Mg2Pb2SSeTe2 (Amm2, #38) by r²SCAN -> theoretical band gap 0.2 eV
Pb2S3Sr (P-3m1, #164) by PBE0-1/3 -> theoretical band gap 2.7 eV
BaCa2P2 (P-3m1) by HSE -> theoretical band gap 2.2 eV
F6InNaSr (P312, #149), P = 2.5 GPa by HSEsol -> theoretical band gap 7.8 eV
orthorhombic Sb2Se3 (Pnma), -1% biaxial strain in the (010) plane by TASK -> theoretical band gap 1.5 eV [observed: unstrained Sb2Se3 (Pnma): band gap 1.15 eV]
Pb3S4Sn (R-3m, #166), with the lattice vectors of Pb3SnSe4 by HSE -> theoretical band gap 0.9 eV
CdHfN2 (P3m1, #156) by HISS -> theoretical band gap 3.0 eV
Ta2V2W (R-3m, #166), with the lattice vectors of V2WMo2 by r²SCAN -> theoretical band gap 0.0 eV
SeZr2 (Cmcm, #63) by HSEsol -> theoretical band gap 0.0 eV
NiPd4 (I4/mmm, #139), uniaxially strained by +1% along [110] by LDA -> theoretical band gap 0.0 eV
ordered CaGa0.5Al0.5 (R3m, #160), with the lattice vectors of Ba2GaAl by HISS -> theoretical band gap 0.0 eV
Al2BaSe2Te2 (Cccm, #66), uniaxially strained by +2% along [100] by HSE -> theoretical band gap 2.9 eV
Hf2Sn (Fmmm, #69) by GGA-PBEsol (remark: doubtful: it relaxed to a cell whose proportions differ from the given one's by over 8%) -> theoretical band gap 0.0 eV
KSbO2 (C2/c) by revPBE0 -> theoretical band gap 3.7 eV
Ag2CdSeSiTe3 (Cm, #8), (100) plane strained biaxially by -3.6%, remaining dimensions unchanged by HSE -> theoretical band gap 1.3 eV
post-perovskite GeMgO3 by HSE12 -> theoretical band gap 5.3 eV [observed: GeMgO3 (Pbca): optical gap 5.68 eV (polycrystal, 295 K, diffuse reflectance)]
Br3Sb (P-1, #2), P = 2 GPa by GW (G0W0@HSE06) -> theoretical band gap 3.2 eV
Hg2MgSe4Zn (R3m, #160) by HSE -> theoretical band gap 0.9 eV
BaMnO6W (P312, #149), uniaxially strained by -1% along [11-20] by HSE -> theoretical band gap 3.7 eV
PB3O6 (C2) by PBE0 -> theoretical band gap 6.9 eV
AlGa2Ir3Rh3Sc3 (Imm2, #44) by HSE -> theoretical band gap 0.0 eV
BaPb4SrTe6 (C2/m, #12), uniaxially strained by -1.2% along [010] by HISS+SOC (remark: doubtful: the step to a band edge, which was taken from another method's bands, may not hold here) -> theoretical band gap 1.0 eV
rhombohedral BiAlO3 (R3c) by GGA-PBEsol -> theoretical band gap 2.8 eV
AlCr2N3Y6 (C2/m, #12) by HSEsol (remark: not the ground state) -> theoretical band gap 0.0 eV
CrSi4W (F222, #22) by GGA-PBEsol -> theoretical band gap 0.0 eV
B5N4Sb (I-4, #82) by TASK -> theoretical band gap 3.2 eV
Cd2Ir (Fm-3m, #225) by LDA -> theoretical band gap 0.0 eV
C5Ge4Si3 (P3m1, #156) by r²SCAN -> theoretical band gap 0.0 eV
LiScAlBiO6 (R3), +3% uniaxial strain along [1-100], other dimensions held by HSE -> theoretical band gap 2.6 eV
HfO4V2 (I41/amd, #141) by HSE03 -> theoretical band gap 2.9 eV
CSi (Cmmm, #65) by vdW-DF3-opt2 -> theoretical band gap 0.0 eV [observed: CSi (3C): band gap 2.3 eV (indirect; same value listed for 0 K and room temperature)]
Li2HOCl (P4mm) by HSE06+D3(BJ) -> theoretical band gap 7.2 eV